According to PBE+D3(BJ), Hf2Sn2Se3S5 (space group Cm, monoclinic) has a V/N of 23 Å³ per atom. At the DFT (LDA) level, Mg2ScTa (space group Pmm2) (+0.8% biaxial strain in the (001) plane) shows a V/N of 20 Å³ per atom. According to DFT-PBEsol, AlInO3 (space group R3c, rhombohedral) has a V/N of 10 Å³ per atom. According to PET-OMat-S (machine-learned potential), GaAlN2 (space group P3m1) has a V/N of 11 Å³ per atom. According to GFN1-xTB (tight binding), Si5GeN8 (space group Pm) (+3% biaxial strain in the (001) plane) has a V/N of 12 Å³ per atom. According to GFN1-xTB (tight binding), hcp ruthenium metal (+1.5% biaxial strain parallel to (10-10)) has a V/N of 14 Å³ per atom. When unstrained Ru (P63/mmc) is measured, the volume is 13.55 Å³/atom (diffraction). At the PBEsol+SOC level, high cristobalite (silicon dioxide) shows a V/N of 17 Å³ per atom. As measured, it has a volume of 15.04 Å³/atom (diffraction). According to DFT-r2SCAN, Hf3ZrNb2N6 (space group P-3m1) has a V/N of 11 Å³ per atom. According to PBE+D3(BJ), W2SSe3 (space group P-3m1, trigonal) has a V/N of 19 Å³ per atom. According to DFT-PBEsol, 6H-SiC (space group P63mc) (started as P63mc (form 1)) has a V/N of 10 Å³ per atom. As measured, SiC (P63mc) has a volume of 10.36 Å³/atom (6-layer polytype, diffraction). According to PET-OMAD-S (machine-learned potential), full-Heusler LiRhGa2 has a V/N of 13 Å³ per atom. As measured, it has a volume of 13.55 Å³/atom (diffraction). At the DFT-PBEsol level, AlGaP2O8 (space group C2, monoclinic) shows a V/N of 15 Å³ per atom. At the DFT-PBE level, Hf3TiO8 (space group P-4m2, tetragonal) (under 8 GPa) shows a V/N of 11 Å³ per atom. At the DFT-PBEsol level, stannic oxide (space group P6222, hexagonal) shows a V/N of 23 Å³ per atom. Experiment gives SnO2 (P42/mnm) a volume of 11.91 Å³/atom (diffraction). According to DFT-PBEsol, YAlGe (space group Cmcm, orthorhombic) has a V/N of 20 Å³ per atom. Experiment gives it a volume of 20.31 Å³/atom (diffraction). At the PBE+D3(BJ) level, MoReS2Te2 (space group Pm, monoclinic) shows a V/N of 21 Å³ per atom. According to MACE-MPA-0+D3(BJ) (machine-learned potential), Sr2HfZrO6 (space group I4/m, tetragonal) (-3% biaxial strain parallel to (110)) has a V/N of 13 Å³ per atom. At the DFT-r2SCAN level, K (space group Im-3m) shows a V/N of 76 Å³ per atom. As measured, it has a volume of 75.62 Å³/atom (diffraction). At the DFT-PBE level, AuNiSn2 (space group P-3m1, trigonal) shows a V/N of 20 Å³ per atom. According to SevenNet-0 (machine-learned potential), Sb5GaN4As2 (space group P31m, trigonal) has a V/N of 22 Å³ per atom. According to PW91, iridium ditelluride (space group C2/m, monoclinic) (+1% biaxial strain parallel to (001)) has a V/N of 25 Å³ per atom. When unstrained IrTe2 (C2) is measured, the volume is 23.77 Å³/atom (100 K, diffraction). According to GFN1-xTB (tight binding), Ga2PAs (space group Pmn21, orthorhombic) ([010] axis strained uniaxially by +1.6%) has a V/N of 23 Å³ per atom. At the DFT (LDA) level, LiSbO2 (space group P3m1) (at 4 GPa) (remark: doubtful) shows a V/N of 14 Å³ per atom. According to GFN1-xTB (tight binding), InAl3As4 (space group R3m) has a V/N of 23 Å³ per atom.